{"compound": "B5P2As2Sb", "space_group": "Imm2, orthorhombic", "method": "r²SCAN", "remark": "without LO-TO splitting", "top zone-centre optical mode [1/cm]": 755}
{"compound": "h-Al2Ti", "method": "MEAM (force field)", "remark": "without LO-TO splitting", "top zone-centre optical mode [1/cm]": 376}
{"compound": "ordered Cd0.5Zn0.5O", "space_group": "P3m1, trigonal", "system": "with the lattice vectors of HgZnO2", "method": "MACE-MPA-0 (machine-learned potential)", "remark": "without LO-TO splitting", "top zone-centre optical mode [1/cm]": 484}
{"compound": "BaPbZr2O6", "space_group": "Pmm2", "method": "MACE-MPA-0 (machine-learned potential)", "remark": "without LO-TO splitting", "top zone-centre optical mode [1/cm]": 690}
{"compound": "VS2", "space_group": "P-3m1", "system": "+2.4% biaxial strain in the (0001) plane", "method": "PBE+D3(BJ)", "remark": "without LO-TO splitting", "top zone-centre optical mode [1/cm]": 423, "measured": "unstrained VS2 (P-3m1): highest zone-centre phonon = 390 cm⁻¹ (powder, 5 K, far-infrared absorption in a CsI pellet)"}
{"compound": "Cs3BrI2", "space_group": "C2/m, monoclinic", "method": "PET-OMAD-S (machine-learned potential)", "remark": "without LO-TO splitting", "top zone-centre optical mode [1/cm]": 75}
{"compound": "YHg", "space_group": "Pm-3m", "system": "-2% biaxial strain in the (001) plane", "method": "PET-OMat-S (machine-learned potential)", "remark": "without LO-TO splitting", "top zone-centre optical mode [1/cm]": 95}
{"compound": "CdF2", "system": "sheet, +3.2% uniaxial strain along a shortest lattice vector, other dimensions held", "method": "r²SCAN", "remark": "without LO-TO splitting", "top zone-centre optical mode [1/cm]": 317}
{"compound": "tin monoxide (SnO)", "space_group": "Pmn21, orthorhombic", "system": "(010) in-plane biaxial strain of +0.5%", "method": "PBE+D3(BJ)", "remark": "without LO-TO splitting", "top zone-centre optical mode [1/cm]": 464}
{"compound": "Ag6CSe", "space_group": "P-6m2, hexagonal", "method": "PET-OMAD-S (machine-learned potential)", "remark": "without LO-TO splitting", "top zone-centre optical mode [1/cm]": 488}
{"compound": "ordered HgSe0.5Te0.5", "space_group": "R3m, rhombohedral", "system": "with the lattice vectors of Cd2SeTe", "method": "GGA-PBE", "remark": "without LO-TO splitting", "top zone-centre optical mode [1/cm]": 154}
{"compound": "BaSrPCl", "space_group": "P4/mmm", "method": "r²SCAN", "remark": "without LO-TO splitting", "top zone-centre optical mode [1/cm]": 195}
{"compound": "zinc blende cadmium sulfide", "space_group": "F-43m, cubic", "method": "Stillinger-Weber (force field)", "remark": "without LO-TO splitting", "top zone-centre optical mode [1/cm]": 383, "measured": "CdS (F-43m): highest zone-centre phonon = 246 cm⁻¹ (film, 4.1 nm, 100 K, in situ resonant Raman)"}
{"compound": "nitratine (sodium nitrate)", "space_group": "R-3c, rhombohedral", "system": "(0001) in-plane biaxial strain of -0.75%", "method": "GGA-PBEsol", "remark": "without LO-TO splitting", "top zone-centre optical mode [1/cm]": 1413, "measured": "NaNO3 (R-3c): highest zone-centre phonon = 1384 cm⁻¹ (powder, film, micro-Raman)"}
{"compound": "ordered Sn0.125Ge0.125Si0.75", "space_group": "P-42m, tetragonal", "system": "ε_[110] = +2.25%, uniaxial", "method": "GGA-PBE", "remark": "without LO-TO splitting", "top zone-centre optical mode [1/cm]": 456}
{"compound": "2H-WSSe", "method": "GFN1-xTB (tight binding)", "remark": "doubtful: it relaxed to a cell whose proportions differ from the given one's by over 8%; without LO-TO splitting", "top zone-centre optical mode [1/cm]": 419, "measured": "WSSe (Janus 2H-type monolayer, P3m1): highest zone-centre phonon = 420 cm⁻¹ (monolayer, 298 K, Raman)"}
{"compound": "hexagonal diamond Si", "space_group": "P63/mmc", "method": "modified Tersoff (force field)", "remark": "without LO-TO splitting", "top zone-centre optical mode [1/cm]": 620, "measured": "highest zone-centre phonon = 516 cm⁻¹ (4-layer polytype, powder, Raman at room temperature)"}
{"compound": "β-GaCo", "system": "ε_[110] = -3.6%, uniaxial", "method": "RPBE", "remark": "without LO-TO splitting", "top zone-centre optical mode [1/cm]": 234}
{"compound": "ordered W0.5Mo0.5", "space_group": "Cmme, orthorhombic", "method": "PET-OMat-S (machine-learned potential)", "remark": "without LO-TO splitting", "top zone-centre optical mode [1/cm]": 245}
{"compound": "ordered AlP0.5Sb0.5", "space_group": "P-4m2, tetragonal", "method": "LDA", "remark": "without LO-TO splitting", "top zone-centre optical mode [1/cm]": 391}
{"compound": "ordered Ta0.5Nb0.5P", "space_group": "Imm2, orthorhombic", "system": "(010) in-plane biaxial strain of -1%", "method": "r²SCAN", "remark": "without LO-TO splitting", "top zone-centre optical mode [1/cm]": 406}
{"compound": "TaZrGe2", "space_group": "Pmmm, orthorhombic", "method": "PET-OMAD-S (machine-learned potential)", "remark": "without LO-TO splitting", "top zone-centre optical mode [1/cm]": 291}
{"compound": "Mo4WTaP6", "space_group": "Pmm2, orthorhombic", "method": "PET-MAD-S 1.6 (machine-learned potential)", "remark": "without LO-TO splitting", "top zone-centre optical mode [1/cm]": 421}
{"compound": "Cu2GaAlO4", "space_group": "P2/m", "method": "GGA-PBEsol", "remark": "without LO-TO splitting", "top zone-centre optical mode [1/cm]": 729}
{"compound": "Mn2ScYO6", "space_group": "P-3m1, trigonal", "method": "MACE-MPA-0 (machine-learned potential)", "remark": "not the ground state; without LO-TO splitting", "top zone-centre optical mode [1/cm]": 699}
{"compound": "MoReS4", "system": "sheet, +0.8% biaxial strain in its plane", "method": "CHGNet 0.3.0 (machine-learned potential)", "remark": "without LO-TO splitting", "top zone-centre optical mode [1/cm]": 435}
{"compound": "HfSiO4", "space_group": "C2/m", "method": "PET-OMat-S (machine-learned potential)", "remark": "without LO-TO splitting", "top zone-centre optical mode [1/cm]": 823, "measured": "HfSiO4 (I41/amd): highest zone-centre phonon = 1018 cm⁻¹ (Raman spectroscopy)"}
{"compound": "zinc blende mercury telluride", "method": "GGA-PBEsol", "remark": "without LO-TO splitting", "top zone-centre optical mode [1/cm]": 111, "measured": "HgTe (zinc blende, F-43m): highest zone-centre phonon = 116 cm⁻¹ (film, 1.5 K, resonant Raman scattering)"}
{"compound": "Bi2CuNi3", "space_group": "P-6m2, hexagonal", "method": "MACE-MPA-0 (machine-learned potential)", "remark": "without LO-TO splitting", "top zone-centre optical mode [1/cm]": 164}
{"compound": "rock salt indium phosphide", "system": "with the lattice vectors of InAs", "method": "PET-MAD-S 1.6 (machine-learned potential)", "remark": "without LO-TO splitting", "top zone-centre optical mode [1/cm]": 58, "measured": "unstrained InP (zinc blende (B3), F-43m): highest zone-centre phonon = 306.9 cm⁻¹ (confocal micro-Raman)"}
{"compound": "Co4Ir2TiW", "space_group": "Amm2, orthorhombic", "method": "PET-OMat-S (machine-learned potential)", "remark": "without LO-TO splitting", "top zone-centre optical mode [1/cm]": 286}
{"compound": "Al5Zn2Cu3", "space_group": "Cm, monoclinic", "method": "PET-OMAD-S (machine-learned potential)", "remark": "without LO-TO splitting", "top zone-centre optical mode [1/cm]": 369}